DFT results

PET-OMat-S (machine-learned potential) run on Mg3BN3 (magnesium boronitride) in P4/mmm, +0.5% uniaxial strain along [001] finished: V/N = 10.9 Å³/atom; vs observed: unstrained Mg3BN3 (P63/mmc): volume = 12.46 Å³/atom (diffraction)
EAM (force field) run on MoTa6 in I4/mmm, at 3 GPa finished: V/N = 17.4 Å³/atom
SevenNet-l3i5 (machine-learned potential) run on In4NAs3 in P3m1, +2% uniaxial strain along [0001] finished: V/N = 26.0 Å³/atom
PBEsol run on Sn4AuPt2 in R-3m finished: V/N = 21.7 Å³/atom
HSE06+D3 run on Mo2WSe4Te2 in P3m1, +2.4% uniaxial strain along [11-20] finished: V/N = 22.6 Å³/atom
r²SCAN run on Ru6CoAg in Pm-3 finished: V/N = 14.0 Å³/atom
PBEsol run on NbTaSc2O8 in Pnc2, +2.4% biaxial strain in the (001) plane finished: V/N = 11.8 Å³/atom
r²SCAN run on rhombohedral double perovskite TaBiBa2O6 finished: V/N = 15.8 Å³/atom